Within HSE06, a (001)-oriented GeO₂ surface [C2/m] (15.1 Å slab) is found to have a calculated Eg (direct) of 4.603 eV. In the lab, bulk GeO2 (rutile, P42/mnm) shows an optical gap of 5.35 eV (direct-allowed transition).

a (100)-oriented TlGaSe₂ surface [I4/mcm] (11.9 Å slab) was studied in GW (G₀W₀@PBE), where its calculated Eg (direct) equals 1.631 eV.

vacancy-ordered double perovskite K₂TiCl₆ was studied in PBEsol, where its calculated Eg (direct) equals 2.074 eV.

Within rVV10, a nanosheet of PbZnTe₂ [R3m] (3-layer stack) is found to have a calculated Eg (direct) of 0.948 eV.

The (101) surface of K2OsO2Cl4 [I4/mmm] (10.8 Å film) was studied in HSE06, where its calculated Eg (direct) equals 3.360 eV.

a (010)-oriented InAl₂AsSb₂ surface [Imm2] (6.5 Å slab) was studied in r2SCAN+rVV10, where its calculated Eg (direct) equals 0.651 eV.

Within N12, a (110)-oriented CsIO₃ surface [Pmn2₁] (15.0 Å slab) is found to have a calculated Eg (direct) of 3.569 eV. In the lab, bulk CsIO3 (R3m) shows a band gap of 4.2 eV (powder).

a (110)-oriented Cs₃Au₂Br surface [P4/mmm] (8.9 Å slab) was studied in r2SCAN, where its calculated Eg (direct) equals 2.574 eV.

PtS₂ [Pbca] was studied in r2SCAN+rVV10, where its calculated Eg (direct) equals 1.449 eV.

Within HSE06, a (11-20) film of KScSe2 (about 14 Å thick (on the ordered crystal's own axes), with Ag for the outermost K) is found to have a calculated Eg (direct) of 2.356 eV.

Within HISS, AlBP2 [Pmn21] is found to have a calculated Eg (direct) of 1.655 eV.

A nanosheet of HfMo₂O₈ [P3̄m1] (2-layer stack) was studied in HSE06, where its calculated Eg (direct) equals 4.891 eV.